Task: estimate the r2SCAN with independent particles and HSE06's gap, at long wavelengths result for scheelite-type CaZnF$_4$.
Answer: long-wave birefringence by independent particles 0.006 and long-wave refractive index by independent particles 1.47
Experiment gives it a refractive index of 1.465 (at 589 nm, in the basal plane).

Task: estimate the DFT-PBE result for YFeSi (space group P4/nmm).
Answer: magnetic moment 0.00 μB per atom

Task: estimate the DFT-r2SCAN result for Mg2AsI (space group P63mc).
Answer: volume 27.0 Å³ per atom

Q: What does r2SCAN with independent particles and G0W0's gap give for orthorhombic niobyl phosphate (space group Imm2)?
A: The electronic permittivity by independent particles is 3.58.

Q: What does r2SCAN, static, by perturbation theory give for monoclinic VReO$_6$ (space group C2)?
A: The powder-averaged static d is 7.18 pm/V and the largest static d for like polarisations is 12.04 pm/V.

Q: What does r2SCAN+rVV10 give for RbCu3Br4 (space group I222)?
A: The lowest optical vibration at Γ is 19 cm⁻¹ and the highest vibration at Γ, with the longitudinal shift is 296 cm⁻¹.

Q: What does DFT-HSE06 give for monoclinic Al$_2$Ge$_2$O$_7$ (space group C2/m)?
A: The volume is 9.7 Å³ per atom.
Experimentally, Al2Ge2O7 (C2/c) has a volume of 11.39 Å³/atom (diffraction).

Q: What does DFT-r2SCAN give for La3Ga (space group P63/mmc)?
A: The formation energy is -0.34 eV per atom.

Task: estimate the vdW-DF3-opt2 result for orthorhombic Sn$_2$SeS (space group Pmn2$_1$).
Answer: magnetic moment 0.00 μB per atom

Task: estimate the DFT-r2SCAN result for HoThSbO2 (space group P4/mmm).
Answer: density 9.30 g/cm³

Task: estimate the r2SCAN+rVV10 result for orthorhombic Y$_3$Si$_2$C$_2$ (space group Cmmm).
Answer: theoretical band gap 0.00 eV

Task: estimate the DFT-r2SCAN result for hexagonal BaPd$_2$Cd$_3$ (space group P6/mmm) (ISPIN = 1).
Answer: density 8.18 g/cm³, cohesive energy 2.71 eV/atom and states at Fermi level 0.587 per eV per atom

Q: What does r2SCAN+rVV10 give for monoclinic Hg$_3$Zn$_7$Cl$_{20}$ (space group C2)?
A: The volume is 25.3 Å³ per atom.

Q: What does r2SCAN+rVV10 give for K2SiTe3 (space group Cmc21)?
A: The theoretical band gap is 1.78 eV.

Task: estimate the DFT-r2SCAN result for orthorhombic CoAsO$_4$ (space group Cmmm).
Answer: formation energy -1.26 eV per atom

Task: estimate the DFT-PBE result for RbHf2SbS3 (space group Pm).
Answer: volume 29.2 Å³ per atom

Q: What does r2SCAN+rVV10 give for Ba2PCl (space group R-3m)?
A: The density is 4.07 g/cm³, the energy above competing phases is -36 meV/atom and the cohesive energy is 4.32 eV/atom.
Experimentally, it has a density of 4.01 g/cm³ (anti-α-NaFeO2 type).

Q: What does r2SCAN+rVV10 give for trigonal Ga$_2$SiF$_6$ (space group P$\bar{3}$m1)?
A: The density is 3.90 g/cm³, the energy above competing phases is 123 meV/atom and the cohesive energy is 4.44 eV/atom.

Task: estimate the r2SCAN+rVV10 result for cubic PbPdS (space group P2$_1$3).
Answer: formation energy -0.45 eV per atom

Q: What does G0W0 from r2SCAN give for trigonal Pt$_3$P$_2$S$_8$ (space group P$\bar{3}$m1)?
A: The least direct gap by G0W0 from r2SCAN is 3.12 eV and the excess of the least direct gap over the band gap by G0W0 from r2SCAN is 0.03 eV.

Q: What does anisotropic Eliashberg theory in r2SCAN give for rhombohedral Li$_2$AuGa$_2$ (space group R$\bar{3}$m)?
A: The superconducting temperature by anisotropic Eliashberg theory in r2SCAN is 0.0 K.

Task: estimate the DFT-r2SCAN result for hexagonal Nb$_4$WSnC$_4$ (space group P$\bar{6}$m2).
Answer: volume 12.8 Å³ per atom

Task: estimate the r2SCAN+rVV10 result for tetragonal SrCaSi$_2$P$_4$ (space group I$\bar{4}$).
Answer: change of the mean refractive index with pressure 20.63 10⁻³ per GPa, largest acousto-optic figure of merit for longitudinal sound 48.38 10⁻¹⁵ s³/kg and largest Brillouin figure n⁷p²/ρv 2933.4 10⁻⁹ m² s/kg

Task: estimate the r2SCAN+rVV10 result for tetragonal BaPdCuSb$_2$ (space group I$\bar{4}$m2).
Answer: volume 24.1 Å³ per atom